First-principles data

Within PBEsol, hexagonal tantalum digermanide (TaGe$_{2}$) (P6$_{2}$22, No. 180) (+1.5% biaxial strain in the (0001) plane) is found to have a density of states within about 0.2 eV of the Fermi energy of 0.371 states/eV per atom, an energy relative to the unstrained structure of 7.609 meV/atom and an avg. in-plane stress (+ = tension) of 5.105 GPa.
trigonal CGeSn$_{4}$ (P3m1, No. 156) was studied in PBEsol, where its density of states within about 0.2 eV of the Fermi energy equals 0.391 states/eV per atom.
Within LDA, trigonal WReS3Se (#156) is found to have a density of states within about 0.2 eV of the Fermi energy of 0.534 states/eV per atom, a near-E$_{F}$ spin polarization of 6.09 % and a largest atomic spin magnetic moment of 0.317 μ_B.
hexagonal molybdenum mononitride (MoN) (P6$_{3}$/mmc, No. 194) (-3% biaxial strain in the (0001) plane) was studied in AM05, where its density of states within about 0.2 eV of the Fermi energy equals 0.394 states/eV per atom.
Within PBEsol, Zn4ZrP2As2 (P4/mmm) (+2% biaxial strain in the (001) plane) is found to have a density of states within about 0.2 eV of the Fermi energy of 0.164 states/eV per atom, an energy relative to the unstrained structure of 6.973 meV/atom and an avg. in-plane stress (+ = tension) of 2.965 GPa.
VMoSe2Te2 (P-6m2) was studied in LDA, where its density of states within about 0.2 eV of the Fermi energy equals 0.381 states/eV per atom, its near-E$_{F}$ spin polarization equals -18.15 % and its largest atomic spin magnetic moment equals 0.813 μ_B.
trigonal germanium diselenide (GeSe$_{2}$) (P$\bar{3}$m1, No. 164) was studied in r²SCAN+rVV10, where its density of states within about 0.2 eV of the Fermi energy equals 0.124 states/eV per atom.
tetragonal FeMnPt$_{6}$ (P4/mmm, No. 123) was studied in revTPSS, where its density of states within about 0.2 eV of the Fermi energy equals 0.755 states/eV per atom, its near-E$_{F}$ spin polarization equals 4.87 % and its largest atomic spin magnetic moment equals 3.851 μ_B.
Within PBEsol, trigonal As$_{2}$BIn$_{2}$N (P3m1, No. 156) is found to have a density of states within about 0.2 eV of the Fermi energy of 0.120 states/eV per atom.
C40 vanadium disilicide (P6$_{4}$22, No. 181) (-3% uniaxial strain along [11-20]) was studied in PBE, where its density of states within about 0.2 eV of the Fermi energy equals 0.589 states/eV per atom, its energy relative to the unstrained structure equals 13.60 meV/atom and its uniaxial stress (tension positive) equals -11.62 GPa.
Within PBEsol, ZrMoN2 (R-3m) (+3.6% shear strain between [11-20] and [0001]) is found to have a density of states within about 0.2 eV of the Fermi energy of 0.551 states/eV per atom and a mean Fermi velocity ⟨v$_{F}$⟩ of 4.730 10⁵ m/s.
Within PBE, tetragonal FeMnNi$_{6}$ (P4/mmm, No. 123) (+2.4% biaxial strain in the (110) plane) is found to have a density of states within about 0.2 eV of the Fermi energy of 0.727 states/eV per atom, a near-E$_{F}$ spin polarization of -43.45 %, a largest atomic spin magnetic moment of 3.341 μ_B, an energy relative to the unstrained structure of 14.25 meV/atom and an avg. in-plane stress (+ = tension) of 8.575 GPa.
Within LAK, Zr5C2N3 (C2/m) (on the lattice of Ti5C2N3) is found to have a density of states within about 0.2 eV of the Fermi energy of 0.208 states/eV per atom.
Within MS2, orthorhombic ordered W$_{0.5}$Mo$_{0.5}$ (Cmmm, No. 65) is found to have a density of states within about 0.2 eV of the Fermi energy of 0.513 states/eV per atom and a mean Fermi velocity ⟨v$_{F}$⟩ of 7.790 10⁵ m/s.
orthorhombic BaCoOS (Cmcm, No. 63) (+2% biaxial strain in the (100) plane, other dimensions held) was studied in WC, where its density of states within about 0.2 eV of the Fermi energy equals 0.549 states/eV per atom, its near-E$_{F}$ spin polarization equals -92.11 % and its largest atomic spin magnetic moment equals 2.391 μ_B. As measured, unstrained BaCoOS (orthorhombic, BaZnSO type, Cmcm) has an ordered moment of 3.017 μB (single crystal, for Co, 100 K, neutron Laue diffraction refinement).
HfZr2CN2 (P3m1) (-3% biaxial strain in the (11-20) plane, other dimensions held) was studied in LAK, where its density of states within about 0.2 eV of the Fermi energy equals 0.256 states/eV per atom.
Th2AlAu3 (P-6m2) was studied in PBEsol, where its density of states within about 0.2 eV of the Fermi energy equals 0.824 states/eV per atom.
NaCl-type gadolinium nitride (at 4 GPa) was studied in PBEsol, where its density of states within about 0.2 eV of the Fermi energy equals 0.066 states/eV per atom, its near-E$_{F}$ spin polarization equals 62.88 % and its largest atomic spin magnetic moment equals 6.809 μ_B. Measurements on GdN (Fm-3m) find an ordered moment of 7 μB (film, 79.4 nm, for Gd, SQUID saturation magnetisation).
Within PBEsol, tetragonal FeNi$_{6}$Pd (P4/mmm, No. 123) (+4.5% biaxial strain in the (001) plane) is found to have a density of states within about 0.2 eV of the Fermi energy of 1.218 states/eV per atom, a near-E$_{F}$ spin polarization of -68.29 %, a largest atomic spin magnetic moment of 2.804 μ_B, an energy relative to the unstrained structure of 29.15 meV/atom and an avg. in-plane stress (+ = tension) of 8.344 GPa.
orthorhombic Cu$_{2}$TiW (Pmm2, No. 25) was studied in LDA, where its density of states within about 0.2 eV of the Fermi energy equals 0.807 states/eV per atom and its mean Fermi velocity ⟨v$_{F}$⟩ equals 3.782 10⁵ m/s.
Within PBEsol, Ge2SiC3 (Cm) is found to have a density of states within about 0.2 eV of the Fermi energy of 0.223 states/eV per atom.
trigonal Ag$_{7}$In$_{3}$ (P3m1, No. 156) (+1.6% uniaxial strain along [0001]) was studied in PBE+D3(BJ), where its density of states within about 0.2 eV of the Fermi energy equals 0.341 states/eV per atom.
Within PBE, rock-salt hafnium nitride (Fm$\bar{3}$m, No. 225) is found to have a density of states within about 0.2 eV of the Fermi energy of 0.309 states/eV per atom, a mean Fermi velocity ⟨v$_{F}$⟩ of 10.67 10⁵ m/s, a VRH shear modulus G of 162.0 GPa, a Hill Young's modulus E$_{H}$ of 404.9 GPa, a C11 of 587.7 GPa and a C12 of 111.0 GPa. In experiments on it, the shear modulus is 202 GPa (cubic), the Young's modulus is 420 GPa (ceramic, 298 K, stoichiometric, porosity unknown), the C11 is 679 GPa (rock salt) and the C12 is 119 GPa (295 K, neutron scattering).
monoclinic GeNiPt$_{3}$Si$_{3}$ (Pm, No. 6) was studied in r2SCAN, where its density of states within about 0.2 eV of the Fermi energy equals 0.264 states/eV per atom.